LDA predicts that ordered Cd₀.₅Zn₀.₅Se [R3m] (+2% (0001) biaxial strain, out-of-plane dimension fixed) (remark: without LO-TO splitting) has a highest phonon wavenumber at q = 0 (without LO–TO splitting) of 209 cm-1. PBE predicts that BaTiO3 [Amm2] (+1% uniaxial strain along [010]) (remark: without LO-TO splitting) has a highest phonon wavenumber at q = 0 (without LO–TO splitting) of 558 cm-1. In experiments on unstrained BaTiO3 (Amm2), the highest zone-centre phonon is 532 cm⁻¹ (Raman scattering). MACE-MPA-0 (machine-learned potential) gives NaMgAlS₃ [C2/c] (remark: without LO-TO splitting) a highest phonon wavenumber at q = 0 (without LO–TO splitting) of 522 cm-1. PBEsol gives In3AlAs3Bi [Amm2] (remark: without LO-TO splitting) a highest phonon wavenumber at q = 0 (without LO–TO splitting) of 292 cm-1. r²SCAN predicts that Y₂CdS₄ thiospinel (-1.5% (001) biaxial strain) (remark: without LO-TO splitting) has a highest phonon wavenumber at q = 0 (without LO–TO splitting) of 341 cm-1. GFN1-xTB (tight binding) predicts that ordered In₀.₅Ga₀.₅N [P4̄m2] (+1.5% [001] uniaxial strain) (remark: without LO-TO splitting) has a highest phonon wavenumber at q = 0 (without LO–TO splitting) of 437 cm-1. LDA predicts that AlB2N3 [P63/mcm] (remark: without LO-TO splitting) has a highest phonon wavenumber at q = 0 (without LO–TO splitting) of 1244 cm-1. PBEsol predicts that HfMoC2 [P4/mmm] (remark: without LO-TO splitting) has a highest phonon wavenumber at q = 0 (without LO–TO splitting) of 693 cm-1. PBE+D3(BJ) gives InN [F-43m] (remark: without LO-TO splitting) a highest phonon wavenumber at q = 0 (without LO–TO splitting) of 451 cm-1. In experiments on InN (F-43m), the highest zone-centre phonon is 457 cm⁻¹ (film, Raman scattering). PBE predicts that ScInN2 [P4/mmm] (+3% uniaxial strain along [001], other dimensions held) (remark: without LO-TO splitting) has a highest phonon wavenumber at q = 0 (without LO–TO splitting) of 444 cm-1. PBEsol predicts that a 2D sheet of SnO (ε_biax = +1% in plane) (remark: without LO-TO splitting) has a highest phonon wavenumber at q = 0 (without LO–TO splitting) of 513 cm-1. PBE predicts that zinc-blende ZnS [F4̄3m] (-1.6% [001] uniaxial strain) (remark: without LO-TO splitting) has a highest phonon wavenumber at q = 0 (without LO–TO splitting) of 264 cm-1. Experimentally, unstrained ZnS (F-43m) has a highest zone-centre phonon of 277.5 cm⁻¹ (16 K, Raman scattering). PET-MAD-S 1.6 (machine-learned potential) gives TiNbN₂ [C2/m] (remark: without LO-TO splitting) a highest phonon wavenumber at q = 0 (without LO–TO splitting) of 606 cm-1. LDA predicts that SnGe [F-43m] (remark: without LO-TO splitting) has a highest phonon wavenumber at q = 0 (without LO–TO splitting) of 231 cm-1. PET-OMat-S+D3(BJ) (machine-learned potential) predicts that hexagonal La₂O₃ [P3̄m1] (-1.5% (0001) biaxial strain) (remark: without LO-TO splitting) has a highest phonon wavenumber at q = 0 (without LO–TO splitting) of 442 cm-1. Experiment gives unstrained La2O3 (P-3m1) a highest zone-centre phonon of 408 cm⁻¹ (single crystal, Raman spectroscopy). GFN1-xTB (tight binding) predicts that wurtzite GaN [P63mc] (+2% biaxial strain in the (0001) plane) (remark: without LO-TO splitting) has a highest phonon wavenumber at q = 0 (without LO–TO splitting) of 454 cm-1. As measured, unstrained GaN (P63mc) has a highest zone-centre phonon of 692 cm⁻¹ (300 K, inelastic x-ray scattering). MEAM (force field) gives MnCo₇ [P4/mmm] (remark: without LO-TO splitting) a highest phonon wavenumber at q = 0 (without LO–TO splitting) of 262 cm-1. PET-OMAD-S (machine-learned potential) gives scheelite-type YTaO₄ (remark: without LO-TO splitting) a highest phonon wavenumber at q = 0 (without LO–TO splitting) of 792 cm-1. Experimentally, YTaO4 (M fergusonite (monoclinic)) has a highest zone-centre phonon of 825 cm⁻¹ (Raman-active modes only, Raman spectroscopy). PBE predicts that a sheet of BiCl3 (remark: without LO-TO splitting) has a highest phonon wavenumber at q = 0 (without LO–TO splitting) of 240 cm-1. LDA gives K2TaNbO6 [P4/mmm] (+3% uniaxial strain along [100]) (remark: without LO-TO splitting) a highest phonon wavenumber at q = 0 (without LO–TO splitting) of 861 cm-1. Stillinger-Weber (force field) gives Cd₆S₃Se₂Te [Cm] (remark: without LO-TO splitting) a highest phonon wavenumber at q = 0 (without LO–TO splitting) of 365 cm-1. PBEsol predicts that ordered Ge₀.₅Si₀.₅O₂ [Cmmm] (+2.4% [001] uniaxial strain, lateral dimensions fixed) (remark: without LO-TO splitting) has a highest phonon wavenumber at q = 0 (without LO–TO splitting) of 846 cm-1. GFN1-xTB (tight binding) gives TiWS₃Se [P3m1] (remark: without LO-TO splitting) a highest phonon wavenumber at q = 0 (without LO–TO splitting) of 408 cm-1. SevenNet-l3i5 (machine-learned potential) gives RuNi [P4/mmm] (remark: without LO-TO splitting) a highest phonon wavenumber at q = 0 (without LO–TO splitting) of 233 cm-1. r2SCAN+D3(BJ) predicts that Sn2GeSe6 [P-31m] (+2.4% biaxial strain in the (0001) plane, other dimensions held) (remark: without LO-TO splitting) has a highest phonon wavenumber at q = 0 (without LO–TO splitting) of 255 cm-1. SevenNet-l3i5+D3(BJ) (machine-learned potential) predicts that tetradymite-type Sb₂SeTe₂ (strained +2.25% in shear between [112̄0] and [0001]) (remark: without LO-TO splitting) has a highest phonon wavenumber at q = 0 (without LO–TO splitting) of 186 cm-1. Experimentally, unstrained Sb2SeTe2 (rhombohedral tetradymite-type, R-3m) has a highest zone-centre phonon of 168 cm⁻¹ (300 K, polarised micro-Raman). PET-OMAD-S (machine-learned potential) predicts that ordered Hf₀.₅Zr₀.₅ [P6̄m2] (-4.5% (0001) biaxial strain, out-of-plane dimension fixed) (remark: without LO-TO splitting) has a highest phonon wavenumber at q = 0 (without LO–TO splitting) of 152 cm-1. RPBE gives TaVO₄ [P2₁/c] (remark: without LO-TO splitting) a highest phonon wavenumber at q = 0 (without LO–TO splitting) of 799 cm-1. PET-OMat-S+D3(BJ) (machine-learned potential) gives GaVC₂ [P6₃mc] (remark: without LO-TO splitting) a highest phonon wavenumber at q = 0 (without LO–TO splitting) of 855 cm-1. PBEsol gives LiPb [P6̄m2] (remark: without LO-TO splitting) a highest phonon wavenumber at q = 0 (without LO–TO splitting) of 347 cm-1. Stillinger-Weber (force field) predicts that a sheet of WMoS4 (remark: without LO-TO splitting) has a highest phonon wavenumber at q = 0 (without LO–TO splitting) of 498 cm-1. PBE+D3(BJ) gives trigonal Te [P3₁21] (-1% (101̄0) biaxial strain) (remark: without LO-TO splitting) a highest phonon wavenumber at q = 0 (without LO–TO splitting) of 129 cm-1. In the lab, unstrained Te (P3221) shows a highest zone-centre phonon of 142 cm⁻¹ (Raman).